First-principles data

formula  symmetry  functional  bulk modulus by the RPA [GPa]  measured
orthorhombic BiSnLa  #63  the RPA on the bulk modulus (on r²SCAN's orbitals)  59.6  -
3R delafossite CuYO2  -  the RPA on the bulk modulus (on r²SCAN's orbitals)  122.6  -
Tl2BiSbTe4  R-3m  the RPA on the bulk modulus (on r²SCAN's orbitals)  33.8  -
hexagonal Ta2N  #162  the RPA on the bulk modulus (on r²SCAN's orbitals)  300  Ta2N (phase not stated): bulk modulus = 360 GPa
TiAl3-type Ga3Ta  -  the RPA on the bulk modulus (on r²SCAN's orbitals)  142  -
orthorhombic Ni2HfCe  #38  the RPA on the bulk modulus (on r²SCAN's orbitals)  118.4  -
monoclinic ZnMg2S3  #9  the RPA on the bulk modulus (on r²SCAN's orbitals)  67.3  -
orthorhombic Ga2InLa2  #65  the RPA on the bulk modulus (on r²SCAN's orbitals)  59.3  -
ZrNiSi  Pnma  the RPA on the bulk modulus (on r²SCAN's orbitals)  173  -
orthorhombic ZnHf3O  #63  the RPA on the bulk modulus (on r²SCAN's orbitals)  158.7  -
monoclinic Al2InAs3  #9  the RPA on the bulk modulus (on r²SCAN's orbitals)  70.8  -
cubic Zn3Ta  #221  the RPA on the bulk modulus (on r²SCAN's orbitals)  130  -
rhombohedral Al4CdAs4Se  #160  the RPA on the bulk modulus (on r²SCAN's orbitals)  71.1  -
monoclinic Ba3RaN2F2  #8  the RPA on the bulk modulus (on r²SCAN's orbitals)  51.3  -
Zn5Se4S  R3m  the RPA on the bulk modulus (on r²SCAN's orbitals)  69.6  -
orthorhombic Ti6SiN4  #63  the RPA on the bulk modulus (on r²SCAN's orbitals)  215  -
Ti3GeO8  C222  the RPA on the bulk modulus (on r²SCAN's orbitals)  193  -
monoclinic CuLa3O6  #10  the RPA on the bulk modulus (on r²SCAN's orbitals)  130.1  -
orthorhombic ZrHfC  #74  the RPA on the bulk modulus (on r²SCAN's orbitals)  148  -
tetragonal Sc2AsO2  #139  the RPA on the bulk modulus (on r²SCAN's orbitals)  99.2  -
trigonal ZnBaO2  #152  the RPA on the bulk modulus (on r²SCAN's orbitals)  96  -
orthorhombic AlCuNi  #63  the RPA on the bulk modulus (on r²SCAN's orbitals)  145  -
B6O  R-3m  the RPA on the bulk modulus (on r²SCAN's orbitals)  231  bulk modulus = 230 GPa (polycrystal)
YPtCu  Pnma  the RPA on the bulk modulus (on r²SCAN's orbitals)  112  -